[DFT (PBEsol)] ZnCdSe₂ (No. 156), superlattice with a 4 + 4 repeat: isotropic average of the lattice thermal conductivity tensor at 300 K = 3.779 W/(m K), κ_L (⊥ c, 300 K) = 4.167 W/(m K), κ_L along the c axis at 300 K = 3.002 W/(m K), average lattice thermal conductivity of the isotopically pure crystal at 300 K = 3.877 W/(m K)
[PET-OMAD-S (machine-learned potential)] AlIn₃N₄ (No. 215): isotropic average of the lattice thermal conductivity tensor at 300 K = 60.27 W/(m K), average lattice thermal conductivity of the isotopically pure crystal at 300 K = 61.03 W/(m K)
[r2SCAN meta-GGA] In4GaAsBi4 (R3m) (remark: doubtful; metallic, and in good metals electrons carry most of the heat; the lattice part leaves out scattering by electrons, so may be too high): isotropic average of the lattice thermal conductivity tensor at 300 K = 3.506 W/(m K), κ_L along the c axis at 300 K = 2.626 W/(m K), average lattice thermal conductivity of the isotopically pure crystal at 300 K = 3.510 W/(m K)
[PET-OMat-S+D3(BJ) (machine-learned potential)] fluorite-type strontium chloride (No. 225), (111) in-plane biaxial strain of +2.4%: isotropic average of the lattice thermal conductivity tensor at 300 K = 1.949 W/(m K), κ_L (⊥ c, 300 K) = 1.854 W/(m K), κ_L along the c axis at 300 K = 2.140 W/(m K), average lattice thermal conductivity of the isotopically pure crystal at 300 K = 1.957 W/(m K); vs measured: unstrained SrCl2 (Fm-3m): thermal conductivity = 2.3 W/(m K) (300 K)